optB88-vdW predicts that PtCoOSe (R3m) (+0.75% uniaxial strain along [1-100]) has an average Fermi velocity of 3.223 10⁵ m/s, a strain-induced change in total energy of 0.216 meV per atom and a uniaxial stress (tension positive) of 0.828 GPa.
PBE+D3(BJ) gives TiSe2 (titanium diselenide) (P-3m1) (on the lattice of HfSe2) an average Fermi velocity of 2.609 10⁵ m/s, a shear modulus (VRH average) of 16.08 GPa, a Hill Young's modulus EH of 34.73 GPa, an elastic stiffness constant C11 of 73.71 GPa, an elastic stiffness constant C12 of 7.12 GPa and an elastic stiffness constant C13 of -0.51 GPa. Experiment gives unstrained TiSe2 (P-3m1) a C11 of 120 GPa and a C12 of 42 GPa.
revPBE predicts that rock-salt silver fluoride (+1.2% uniaxial strain along [001]) has an average Fermi velocity of 2.167 10⁵ m/s.
r2SCAN predicts that NiAg3 (I4/mmm) has an average Fermi velocity of 6.226 10⁵ m/s.
revPBE predicts that GaBNSb (Pmm2) (at 1.5 GPa) (remark: doubtful) has an average Fermi velocity of 7.735 10⁵ m/s.
LDA gives Ge2Sn (I4/mmm) (remark: doubtful) an average Fermi velocity of 11.58 10⁵ m/s.
PBE gives Gd2SeP (R-3m) an average Fermi velocity of 4.154 10⁵ m/s and a largest on-site spin moment of 6.910 μ_B.
LDA gives InAu3 (Fm-3m) (remark: doubtful) an average Fermi velocity of 13.41 10⁵ m/s.
PBE+D3(BJ) gives ZrBr (zirconium monobromide) (R-3m) an average Fermi velocity of 1.935 10⁵ m/s.
r2SCAN predicts that CsCl-type IrAl has an average Fermi velocity of 5.043 10⁵ m/s and a melting point of 2591 K. Experiment gives it a melting point of 2393 K (phase-diagram study by thermal analysis).
LAK gives CoNiGeSi (Pmm2) an average Fermi velocity of 3.127 10⁵ m/s.
LDA gives delta-tantalum nitride (Fm-3m) an average Fermi velocity of 10.88 10⁵ m/s.
PBEsol predicts that NaCl-type cadmium selenide has an average Fermi velocity of 4.272 10⁵ m/s.
r2SCAN gives simple cubic tin (remark: doubtful) an average Fermi velocity of 13.56 10⁵ m/s.
r2SCAN gives AgInSn (Cm) (remark: doubtful) an average Fermi velocity of 10.74 10⁵ m/s.
PW91 gives simple cubic antimony an average Fermi velocity of 16.24 10⁵ m/s.
r2SCAN predicts that TiTaRu2 (Fm-3m) has an average Fermi velocity of 3.561 10⁵ m/s, a shear modulus (VRH average) of 86.45 GPa, a Hill Young's modulus EH of 232.6 GPa, an elastic stiffness constant C11 of 351.0 GPa, an elastic stiffness constant C12 of 200.4 GPa and an elastic stiffness constant C44 of 94.85 GPa.
PBEsol predicts that MgAg (R-3m) (-4.5% biaxial strain in the (0001) plane) (remark: doubtful) has an average Fermi velocity of 10.65 10⁵ m/s.
PBEsol gives L12 LuAl3 (-1% biaxial strain in the (001) plane) (remark: doubtful) an average Fermi velocity of 7.180 10⁵ m/s.
PBE gives AgInSe2 (P3m1) (remark: doubtful) an average Fermi velocity of 2.376 10⁵ m/s.
r2SCAN gives CoNiPI (P3m1) an average Fermi velocity of 3.155 10⁵ m/s.
AM05 predicts that ordered MnSe0.5Te0.5 (P-6m2) has an average Fermi velocity of 3.275 10⁵ m/s and a largest on-site spin moment of 3.773 μ_B.
r2SCAN gives β-brass (CuZn) (Pm-3m) (remark: doubtful) an average Fermi velocity of 14.06 10⁵ m/s.
PBE gives TlInNP (R3m) (remark: doubtful) an average Fermi velocity of 3.880 10⁵ m/s.
PBEsol gives TiO (Fm-3m) an average Fermi velocity of 5.898 10⁵ m/s.
revPBE predicts that CuAl (R-3m) (remark: doubtful) has an average Fermi velocity of 8.809 10⁵ m/s.
PBE gives TiTaN2 (P4/mmm) (remark: doubtful) an average Fermi velocity of 7.785 10⁵ m/s.
PBEsol gives L12 Au3Ag (Pm-3m) (remark: doubtful) an average Fermi velocity of 10.08 10⁵ m/s.
PBEsol predicts that NbN (niobium nitride) (Fm-3m) (remark: doubtful) has an average Fermi velocity of 8.211 10⁵ m/s.
AM05 gives AgAuCuBi (P3m1) (remark: doubtful) an average Fermi velocity of 8.885 10⁵ m/s.
PBE predicts that hcp cobalt (P63/mmc) (-1% biaxial strain in the (0001) plane) (remark: doubtful) has an average Fermi velocity of 3.507 10⁵ m/s.
PBEsol predicts that CoFe (R-3m) has an average Fermi velocity of 2.672 10⁵ m/s and a largest on-site spin moment of 2.258 μ_B. In experiments on Fe0.5Co0.5 (B2, Pm-3m), the ordered moment is 3 μB (for Fe, ordered alloy, approximate value, polarised neutron diffraction).